First-principles data

Within OFR2, rhombohedral Ba2Mg3In (#166) is found to have a volume of 31.4 Å³/atom.
orthorhombic NbS (niobium(II) sulfide) (#63) was studied in DFT-HSE06, where its volume equals 15.2 Å³/atom. Experimentally, NbS (P-6m2) has a volume of 15.55 Å³/atom (diffraction).
triclinic SiAsS (#2) was studied in PET-MAD-S 1.6+D3(BJ) (machine-learned potential), where its volume equals 23.1 Å³/atom.
tetragonal AlP (aluminum monophosphide) (#136) was studied in DFT-HSE06, where its volume equals 21.5 Å³/atom.
Within DFT-r2SCAN, BaMnWO6 (P312) (+2% uniaxial strain along [11-20]) is found to have a volume of 14.5 Å³/atom.
hexagonal CsCdCl3 (cesium cadmium trichloride) (#194) was studied in r2SCAN-L, where its volume equals 29.9 Å³/atom. Measurements on CsCdCl3 (Pm-3m) find a volume of 28.12 Å³/atom (diffraction).
orthorhombic NbAuLi (#67) (at 9 GPa) was studied in SG4, where its volume equals 14.6 Å³/atom.
Within DFT (LDA), cubic TaPtAl (#216) is found to have a volume of 17.7 Å³/atom.
monoclinic MgZn2CdS2Se2 (#6) was studied in DFT-HSE06, where its volume equals 23.6 Å³/atom.
Within rVV10, triclinic Al4Se3SH4 (#1) is found to have a volume of 20.8 Å³/atom.
Mg4Pt3AuGa2 (C2) was studied in PET-OMat-S (machine-learned potential), where its volume equals 18.2 Å³/atom.
rhombohedral UCdNAs (#166) was studied in PET-OMat-S (machine-learned potential), where its volume equals 19.6 Å³/atom.
rhombohedral AgNa2LaI6 (#146) was studied in DFT-r2SCAN, where its volume equals 39.2 Å³/atom.
Within DFT-PBEsol, Al3PSb2 (I-4m2) is found to have a volume of 26.1 Å³/atom.
Within HSEsol, trigonal AuCuCoSn (#156) (at 10 GPa) is found to have a volume of 15.4 Å³/atom.
rhombohedral Ag6As2O6SeS (#146) was studied in rMS-RPBEl, where its volume equals 20.1 Å³/atom.